1. Ag2AuBaPt [#107]: PBEsol formation energy -0.31 eV/atom
2. AsBa2O6Ta [#225]: r2SCAN (remark: doubtful: two programs disagree under PBEsol) lowest optical phonon at the zone centre (negative if imaginary) -243.2 cm⁻¹
3. AgCuHgPbSe4 [#82]: r2SCAN (remark: metallic, and in good metals electrons carry most of the heat; the lattice part leaves out scattering by electrons, so may be too high) lowest optical phonon at the zone centre (negative if imaginary) 27.37 cm⁻¹, mean lattice thermal conductivity at 300 K 0.877 W/(m K), lattice thermal conductivity across the c axis at 300 K 0.947 W/(m K), lattice thermal conductivity along the c axis at 300 K 0.736 W/(m K), mean lattice thermal conductivity at 300 K with a single isotope of each element 0.878 W/(m K)
4. Ga2S2Te [I41md]: LDA formation energy -0.65 eV/atom
5. AsPS4Sc6 [#12]: BLYP density of states within about 0.4 eV of the Fermi level 0.481 states/eV per atom
6. CaBeSe2 [Cm]: PBEsol (remark: doubtful) hole mass (harmonic mean over directions) 1.067 m_e
7. MgTlAs [P4/nmm]: r2SCAN density 6.583 g/cm³, mean distance to the nearest neighbour 2.871 Å, lattice constant a 4.581 Å, mean distance from the As site to its 9 nearest neighbours 3.096 Å
8. AsCa2NaO [#123]: HSE06 computed smallest direct gap 1.697 eV
9. F6ScTl [#148], +3.6% uniaxial strain along [0001]: r2SCAN density 5.014 g/cm³, mean distance to the nearest neighbour 2.041 Å, shortest distance from F to its first shell of neighbours 2.022 Å, longest distance from F to its first shell of neighbours 2.169 Å
10. magnesium nitride [#167]: optB88-vdW volume 12.5 Å³/atom
11. InZr3 [#194]: r²SCAN+SOC density of states within about 0.2 eV of the Fermi level 0.891 states/eV per atom
12. CrIr2 [#12]: r2SCAN formation energy -0.14 eV/atom
13. InAl4P3N2 [R3m]: PET-OMAD-S (machine-learned potential) elastic constant C44 38.60 GPa, Poisson's ratio (Hill average) 0.315, Vickers hardness (empirical estimate) 6.253 GPa, longitudinal speed of sound in a polycrystal 6.750 km/s, transverse speed of sound in a polycrystal 3.507 km/s, elastic Debye temperature 454.9 K
14. InSc2Te2Y [#99], +1.6% biaxial strain in the (001) plane, other dimensions held: r2SCAN (remark: without LO-TO splitting) highest zone-center phonon frequency 248 cm-1
15. GeMgO6Sc2 [#146]: G0W0+BSE binding energy of the lowest direct exciton 0.741 eV, energy of the lowest bright exciton 6.677 eV, refractive index at 589 nm with excitons 1.992
16. zinc telluride, +4.5% shear strain between [110] and [001]: HSE06 computed smallest direct gap 2.060 eV; vs expt.: unstrained ZnTe (F-43m): band gap 2.26 eV
17. Co2Cu2NiPt [#123], +0.5% biaxial strain in the (001) plane: PBEsol volume 11.6 Å³/atom
18. CoMn3Ni4 [#123], +2.4% uniaxial strain along [110], other dimensions held: MEAM (force field) (remark: not the ground state; without LO-TO splitting) highest zone-center phonon frequency 278 cm-1
19. β-sodium disulfide [#194], +3% biaxial strain in the (0001) plane, other dimensions held: GW (G₀W₀@PBE) computed smallest direct gap 3.041 eV
20. Cd4HgS4Te [#44], -2% biaxial strain in the (001) plane: HSE06 longest distance from S to its first shell of neighbours 2.568 Å, strain normal to the (001) plane 2.841 %
21. Mn [R-3m], +2% biaxial strain in the (0001) plane: r2SCAN computed band gap 0.00 eV; vs expt.: unstrained Mn (P4132): band gap 0 eV (a metal, no gap)
22. AlB4Ti3 [#47]: PBEsol density of states within about 0.2 eV of the Fermi level 0.399 states/eV per atom, shear modulus (Hill average) 183.7 GPa, Young's modulus (Hill average) 422.8 GPa, Poisson's ratio (Hill average) 0.151, longitudinal speed of sound in a polycrystal 10.08 km/s, transverse speed of sound in a polycrystal 6.463 km/s
23. In2Al2SbAs3 [P-4m2], +0.75% uniaxial strain along [001]: SCAN0 computed smallest direct gap 1.858 eV
24. zirconium diselenide [#160], on the lattice of MoSe2: r²SCAN+D3(BJ) density of states within about 0.2 eV of the Fermi level 0.282 states/eV per atom, mean Fermi velocity 2.662 10⁵ m/s